Ca5V3O12F (P-1): theory against experiment

Volume
- calculated, r²SCAN: 13.44 Å³/atom
- experiment: 13.58 Å³/atom (diffraction)